Computed values

r²SCAN predicts that LaSbSn2 in P4/mmm, tetragonal has a density of states within about 0.2 eV of the Fermi level of 0.553 states/eV per atom.
vdW-DF3-opt1 predicts that Rb2YGaBr6 in R-3 (remark: without LO-TO splitting) has a highest zone-center phonon frequency of 188 cm⁻¹.
HSE06+D3 predicts that γ-gallium(II) selenide (ε = +1.6% along [11-20], all other strain components zero) has a mean distance to the nearest neighbour of 2.455 Å, a shortest distance from Se to its first shell of neighbours of 2.460 Å and a longest distance from Se to its first shell of neighbours of 2.471 Å.
PBEsol gives CsI3Zn in Cmc21, orthorhombic a hole mass (harmonic mean over directions) of 0.722 m_e, a shear modulus (Hill average) of 3.56 GPa, a Young's modulus (Hill average) of 9.20 GPa, a Poisson's ratio (Hill average) of 0.291 and a longitudinal speed of sound in a polycrystal of 1.628 km/s.
PBEsol gives PbSSeSn in R3m, rhombohedral (at 2 GPa) a volume of 25.2 Å³ per atom.
HSE06 gives Sn5SSe2Te2 in R3m (remark: doubtful) a hole mass (harmonic mean over directions) of 1.192 m_e.
PET-OMAD-S (machine-learned potential) predicts that CuPt2W in P4/mmm, tetragonal has a volume of 14.2 Å³ per atom.
MACE-MPA-0 (machine-learned potential) predicts that Br5Cs2Rb2Tl in C2, monoclinic has a shear modulus (Hill average) of 5.79 GPa, a Young's modulus (Hill average) of 14.81 GPa, a highest zone-centre vibration of the computed cell of 90.09 cm⁻¹, an energy of mixing from Cs4TlBr5 and Rb4TlBr5 in the I4 structure of 4.297 meV/atom, a Poisson's ratio (Hill average) of 0.279 and a longitudinal speed of sound in a polycrystal of 2.219 km/s.
As measured, Cu2ZnSnS4 (I-42m) has a thermal conductivity of 3 W/(m K) (300 K, measured total conductivity of a poor electrical conductor). PET-MAD-S 1.6 (machine-learned potential) predicts that stannite copper zinc tin sulfide has a mean lattice thermal conductivity at 300 K of 7.642 W/(m K), a lattice thermal conductivity across the c axis at 300 K of 7.857 W/(m K), a lattice thermal conductivity along the c axis at 300 K of 7.212 W/(m K) and a mean lattice thermal conductivity at 300 K with a single isotope of each element of 7.721 W/(m K).
PBEsol on HSE06 bands+SOC gives B3InN4 in Cm, monoclinic ((001) plane strained biaxially by -0.5%) an electron mobility at 300 K (mean over directions) of 105.9 cm²/(V s), an electron mobility at 300 K (in the strained plane, on average) of 80.60 cm²/(V s), an electron mobility at 300 K (normal to the strained plane) of 156.5 cm²/(V s), a hole mobility at 300 K (mean over directions) of 12.55 cm²/(V s), a hole mobility at 300 K (in the strained plane, on average) of 17.56 cm²/(V s) and a hole mobility at 300 K (normal to the strained plane) of 2.522 cm²/(V s).
HSE06 gives CaCd2Hg2S5 in Imm2, orthorhombic (remark: without LO-TO splitting) a highest zone-center phonon frequency of 326 cm⁻¹.
HISS+SOC predicts that H2SSc2Se in P-3m1, trigonal has a calculated band gap of 2.11 eV.